Computed values

compound & space group & system & theory & result & expt. \\
\hline
AlB2-type ScB$_{2}$ & - & (10-11) surface & r2SCAN & adsorption energy of O by r2SCAN -2.82 eV & - \\
wurtz-stannite Ag$_{2}$CdGeS$_{4}$ & - & - & r²SCAN+rVV10 & net magnetic moment 0.00 μB per atom & - \\
Ta$_{4}$In & R-3m, rhombohedral & - & r2SCAN & volume 18.7 Å³ per atom & - \\
BiTe & P-3m1 & - & r²SCAN+rVV10 & volume 35.1 Å³ per atom & volume = 33.89 Å³/atom (diffraction) \\